* cubic perovskite BaZrO$_{3}$, starting from the Pm-3m structure: rigid-ion Morse (force field) volume per atom 15 Å³/atom [expt.: volume 14.73 Å³/atom (diffraction)]
* Mn$_{3}$HgS$_{3}$Se in Pm, monoclinic: DFT-PBEsol (remark: doubtful) ΔE$_{f}$ -0.3 eV atom⁻¹
* wurtzite AlSb in P6$_{3}$mc, hexagonal, +0.5% equibiaxial strain in (11-20): DFT-PBEsol relative change in the (11-20) interplanar spacing -0.330 %
* Sb2SSeTe in #160: GLLB-SC theoretical minimum direct band gap 0.894 eV